DFT results

Calculations on Np2Rh2Sn in P4/mbm (+1% uniaxial strain along [001]) with PBEsol yield a net magnetic moment of 1.30 μB per atom. With PBEsol, we obtain for monoclinic Ca2CuF8 in C2/m a net magnetic moment of 0.09 μB per atom. With r²SCAN+SOC, we obtain for trigonal H6LiMnTl2 in P-3m1 a net magnetic moment of 0.20 μB per atom. Calculations on monoclinic FeKSe2 in C2/c ((001)-plane biaxial strain: +1.5%) with TASK yield a net magnetic moment of 0.00 μB per atom. Calculations on orthorhombic PdPu in Pnma with WC yield a net magnetic moment of 2.79 μB per atom. With PBEsol, we obtain for tetragonal MnMo7 in P4/mmm ((100) in-plane biaxial strain of +1.6%, no out-of-plane cell relaxation) a net magnetic moment of 0.21 μB per atom. Calculations on B2 MnPd ((111) in-plane biaxial strain of -3%, no out-of-plane cell relaxation) with MS1 (remark: not the ground state) yield a net magnetic moment of 2.27 μB per atom. With PBEsol, we obtain for rhombohedral CrHgO2 in R-3m (spin-parallel state) a net magnetic moment of 0.59 μB per atom. Calculations on hexagonal ErKS2 in P63/mmc with HSE03 yield a net magnetic moment of 0.75 μB per atom. With PBEsol, we obtain for trigonal C2HfV2 in P3m1 (at the lattice parameters of HfTi2C2) a net magnetic moment of 0.11 μB per atom. With r2SCAN, we obtain for cubic MnPt12Zn3 in Im-3m a net magnetic moment of 0.28 μB per atom. With PBEsol, we obtain for trigonal AgF6Ru in P-31c a net magnetic moment of 0.38 μB per atom. Calculations on Ti2CoCu in I4/mmm with r²SCAN+rVV10 yield a net magnetic moment of 0.29 μB per atom. Calculations on trigonal BFe6N2 in P-31m (at a pressure of 15 GPa) with optB86b-vdW yield a net magnetic moment of 0.89 μB per atom. Calculations on tetragonal MnRbSb in P4/nmm with PBEsol (remark: not the ground state) yield a net magnetic moment of 1.38 μB per atom. Calculations on hexagonal FeNi7 in P-6m2 with HSE06 yield a net magnetic moment of 1.06 μB per atom. Calculations on monoclinic BaBiFeLaO6 in Cm with PBEsol+SOC yield a net magnetic moment of 0.40 μB per atom. Calculations on cubic Ba2NiO6Re in Fm-3m with LDA yield a net magnetic moment of 0.17 μB per atom. Experiment gives Ba2NiO6Re (Fm-3m) a saturation moment per atom of 0.1 μB. With AM05, we obtain for monoclinic BFeSi in C2/m a net magnetic moment of 0.16 μB per atom. Calculations on trigonal AsBaMoO6 in P-31c with LDA yield a net magnetic moment of 0.00 μB per atom. With SCAN+rVV10, we obtain for tetragonal AgFeRh in P4/nmm (remark: not the ground state) a net magnetic moment of 1.09 μB per atom. Calculations on orthorhombic AlCuTi in Imma with HSE12s yield a net magnetic moment of 0.51 μB per atom. With HSE06, we obtain for cubic InNiSe8Ti4 in F-43m a net magnetic moment of 0.14 μB per atom. With r2SCAN, we obtain for orthorhombic Fe2Rh5Si in Pbam a net magnetic moment of 1.23 μB per atom.